PET-OMat-S (machine-learned potential) gives SiNbAlC (P-3m1, no. 164) a ΔEf of 0.00 eV per atom.

HSE06@PBE gives α-LiAlO2 (R-3m) (-0.5% biaxial strain in the (11-20) plane) a calculated E_gap of 8.78 eV.

GGA-PBE predicts that PtNi6Al (P4/mmm, no. 123) has a calculated E_gap of 0.00 eV.

MACE-MPA-0 (machine-learned potential) gives Ta2S5 (Cmmm, no. 65) a V/N of 24.8 A^3/atom.

DFT-LDA gives GeSnCl4 (C2/m) a calculated lowest direct band-gap energy E_dir of 2.378 eV.

SCAN gives TaSi3Ge4 (P-4m2, no. 115) (remark: doubtful: it includes the strain energy of another functional's geometry) a ΔEf of 0.40 eV per atom.

SCAN predicts that Ni3Sn (Fm-3m, no. 225) has a V/N of 12.5 A^3/atom. As measured, it has a volume of 13.37 Å³/atom (diffraction).

PET-OMat-S (machine-learned potential) predicts that TiNbCo4Al2 (R-3m, no. 166) has a G_VRH of 107.1 GPa, an E_VRH of 267.9 GPa, an elastic stiffness coefficient c11 of 322.2 GPa, an elastic stiffness coefficient c12 of 107.3 GPa, an elastic stiffness coefficient c13 of 104.9 GPa and an elastic stiffness coefficient c33 of 330.6 GPa.